First-principles data

Q: What does HSE06 hybrid DFT give for trigonal Zr2TiS6 (space group P-31m) (P-31m order with 67% unlike pairs)?
A: The computed energy gap is 1.30 eV.

Q: What does HSE12s give for monoclinic HfSn2Se6 (space group C2/m)?
A: The computed energy gap is 0.87 eV.

Task: estimate the HSE12s result for tetragonal RbCuMnTe2 (space group I-4m2).
Answer: computed energy gap 2.02 eV

Task: estimate the DFT (PBEsol) result for cubic potassium hexabromotellurate (-3% uniaxial strain along [001], other dimensions held).
Answer: computed energy gap 1.60 eV
As measured, unstrained K2TeBr6 (P21/c) has an optical gap of 2.17 eV (optical).

Task: estimate the HSE06 hybrid DFT result for orthorhombic Cs2Rh2NiS4 (space group Cmme) (-2.4% biaxial strain in the (001) plane).
Answer: computed energy gap 0.64 eV

Q: What does DFT (PBEsol) give for tetragonal BaVNiP2 (space group I-4m2) (+2% biaxial strain in the (001) plane, other dimensions held)?
A: The computed energy gap is 0.00 eV.

Q: What does DFT (PBEsol) give for In5NP2As2 (space group R3m)?
A: The computed energy gap is 0.00 eV.

Q: What does DFT (PBEsol) give for SrCu (space group I4/mmm)?
A: The computed energy gap is 0.00 eV.

Task: estimate the TM result for trigonal Zr3S2Se2Te2 (space group P3m1) (P3m1 order with 33% unlike pairs).
Answer: computed energy gap 0.00 eV

Task: estimate the HSE06 hybrid DFT result for L12 TiIr3 (at 8 GPa).
Answer: computed energy gap 0.00 eV

Task: estimate the DFT (PBEsol) result for tetragonal Mn8Sn (space group I4/mmm) (-1% uniaxial strain along [001]).
Answer: computed energy gap 0.00 eV

Q: What does DFT-LDA give for tetragonal tantalum diselenide (space group P42/mnm)?
A: The computed energy gap is 0.00 eV.
Experimentally, TaSe2 (phase not stated) has a band gap of 0 eV (a metal, no gap).

Task: estimate the HSE06 hybrid DFT result for monoclinic CrRu2Ir6 (space group C2/m).
Answer: computed energy gap 0.00 eV

Q: What does HSE06 hybrid DFT give for tetragonal gadolinium cuprate (space group I4/mmm) (at 2 GPa) (remark: doubtful: a missing or small moment may come from starting with too little spin, or none)?
A: The computed energy gap is 0.00 eV.
In experiments on Gd2CuO4 (I4/mmm) at ambient pressure, the optical gap is 1.36 eV.

Task: estimate the PBEsol+SOC result for NiAgPd2In2 (space group P3m1).
Answer: computed energy gap 0.00 eV

Q: What does DD-r2SCANH give for tetragonal Mg3Hg2Se5 (space group I-4m2) (-0.75% biaxial strain in the (001) plane)?
A: The computed energy gap is 1.59 eV.